| compound | space group | experimental value | functional | remark | result |
|---|---|---|---|---|---|
| AuCaBi | F-43m, no. 216 | - | r2SCAN | without LO-TO splitting | maximum zone-center phonon frequency (no LO-TO splitting) 176 cm-1 |
| Ru2AgCu3 | Amm2, no. 38 | - | PET-OMat-S (machine-learned potential) | without LO-TO splitting | maximum zone-center phonon frequency (no LO-TO splitting) 223 cm-1 |
| Mg3Cd2ZnO6 | Amm2, no. 38 | - | rVV10 | - | volume per atom 13.0 Å3/atom |
| lanthanum disulfide (LaS2) | Pma2, no. 28 | LaS2 (Pnma): volume 22.93 Å³/atom (diffraction) | mBEEF | - | volume per atom 23.2 Å3/atom |
| barium hexafluorotitanate (BaTiF6) | Fm-3m, no. 225 | - | r2SCAN+rVV10+SOC | - | volume per atom 22.1 Å3/atom |
| MgSnN2 | I41/amd | - | HSE06 | without LO-TO splitting | maximum zone-center phonon frequency (no LO-TO splitting) 616 cm-1 |
| PdCuSc2 | Fm-3m, no. 225 | - | rSCAN | - | calculated electronic band gap 0.00 eV |
| Nb2Mo2CN3 | P2/m, no. 10 | - | r2SCAN | - | density of states N(E) averaged over approximately EF ± 0.2 eV 0.256 states/eV per atom |
| ScAgS2 | P-42_1m, no. 113 | - | LDA | - | formation enthalpy -1.34 eV per atom |
| CdCo3Al2 | P4/mmm, no. 123 | - | AM05 | - | volume per atom 12.2 Å3/atom |
| AgAlSSe | Pm, no. 6 | - | r2SCAN+D3(BJ) | - | electron band mass 0.32 m0 |
| MgY2ScN | P4/mmm, no. 123 | - | LDA | - | calculated electronic band gap 0.00 eV |